{"formula": "NbTa2C3", "sg": "P-3m1", "xc": "DFT-r2SCAN", "cell volume per atom [Å3/atom]": 11}
{"formula": "CuAu-ordered AlGaAs2", "sg": "P-4m2", "case": "-0.5% uniaxial strain along [100]", "xc": "PET-OMAD-S+D3(BJ) (machine-learned potential)", "cell volume per atom [Å3/atom]": 22}
{"formula": "MgO₄Zn₃", "sg": "P3m1, No. 156", "case": "-0.5% biaxial strain in the (0001) plane", "xc": "DFT-PBE", "cell volume per atom [Å3/atom]": 12}
{"formula": "Zr2CN", "sg": "R-3m", "xc": "DFT-r2SCAN", "cell volume per atom [Å3/atom]": 13}
{"formula": "PtS", "sg": "P42/m", "xc": "RPBE", "cell volume per atom [Å3/atom]": 18, "experiment": "PtS (P42/mmc): volume 18.36 Å³/atom (diffraction)"}
{"formula": "Cs2FeCdC6N6", "sg": "Fm-3m", "case": "+1.2% biaxial strain in the (001) plane", "xc": "DFT-PBE", "cell volume per atom [Å3/atom]": 20}
{"formula": "La₂LuO₆Y", "sg": "Pm, No. 6", "xc": "DFT (LDA)", "cell volume per atom [Å3/atom]": 14}
{"formula": "hcp rhenium", "sg": "P6₃/mmc, No. 194", "case": "+1.5% biaxial strain in the (0001) plane", "xc": "PET-OMAD-S (machine-learned potential)", "cell volume per atom [Å3/atom]": 15, "experiment": "unstrained Re (P63/mmc): volume 14.71 Å³/atom (diffraction)"}
{"formula": "Al₄CdO₇", "sg": "C2/c, No. 15", "case": "+2.4% uniaxial strain along [100]", "xc": "DFT-r2SCAN", "cell volume per atom [Å3/atom]": 12}
{"formula": "As₄Cd₂SbTa", "sg": "Pmm2, No. 25", "xc": "optB86b-vdW", "cell volume per atom [Å3/atom]": 29}
{"formula": "LaPb₃", "sg": "Pm3̄m, No. 221", "xc": "DFT-PBEsol", "cell volume per atom [Å3/atom]": 29, "experiment": "volume 29.52 Å³/atom (diffraction)"}
{"formula": "AgAu₃In", "sg": "P3m1, No. 156", "case": "+2% biaxial strain in the (0001) plane", "xc": "PBE+D3", "cell volume per atom [Å3/atom]": 21}
{"formula": "rock-salt tantalum carbide", "case": "-1% biaxial strain in the (001) plane", "xc": "PET-OMat-S (machine-learned potential)", "cell volume per atom [Å3/atom]": 11, "experiment": "unstrained TaC (Fm-3m): volume 11.04 Å³/atom (diffraction)"}
{"formula": "GeSiSn₂", "sg": "R3m, No. 160", "xc": "DFT (LDA)", "cell volume per atom [Å3/atom]": 27}
{"formula": "Hg₂MgS₄Zn", "sg": "P3m1, No. 156", "case": "P3m1 order with 30% unlike pairs", "xc": "DFT-PBEsol", "cell volume per atom [Å3/atom]": 23}
{"formula": "SnGeSiS6", "sg": "Cc", "case": "-1% biaxial strain in the (001) plane", "xc": "PET-OMat-S (machine-learned potential)", "cell volume per atom [Å3/atom]": 25}
{"formula": "Nb₂O₉Pb₃Zr", "sg": "P4/mmm, No. 123", "xc": "DFT-r2SCAN", "cell volume per atom [Å3/atom]": 14}
{"formula": "AgLiO", "sg": "Pmmm, No. 47", "case": "at 2.5 GPa", "xc": "DFT-PBEsol", "cell volume per atom [Å3/atom]": 11}
{"formula": "yttrium tantalate", "sg": "C2/c, No. 15", "xc": "DFT-PBEsol", "cell volume per atom [Å3/atom]": 22, "experiment": "YTaO4 (P2/c): volume 12.22 Å³/atom (diffraction)"}
{"formula": "aluminum", "sg": "Fmmm, No. 69", "xc": "DFT-PBEsol", "remark": "doubtful", "cell volume per atom [Å3/atom]": 18, "experiment": "Al (Fm-3m): volume 16.41 Å³/atom (diffraction)"}
{"formula": "O₅STi", "sg": "Pnma, No. 62", "case": "-0.8% biaxial strain in the (100) plane", "xc": "PET-OMAD-S (machine-learned potential)", "cell volume per atom [Å3/atom]": 14, "experiment": "unstrained O5STi (Pnma): volume 12.95 Å³/atom (298 K, diffraction)"}
{"formula": "BiGe₂N₄Tl", "sg": "I4̄, No. 82", "xc": "MACE-MPA-0 (machine-learned potential)", "remark": "doubtful: it relaxed to a cell whose proportions differ from the given one's by over 8%", "cell volume per atom [Å3/atom]": 15}
{"formula": "CInZr₂ MAX phase", "xc": "MACE-MPA-0 (machine-learned potential)", "cell volume per atom [Å3/atom]": 18}
{"formula": "tin", "sg": "Ia3̄, No. 206", "xc": "DFT-PBE", "cell volume per atom [Å3/atom]": 33, "experiment": "Sn (I41/amd): volume 27.05 Å³/atom (diffraction)"}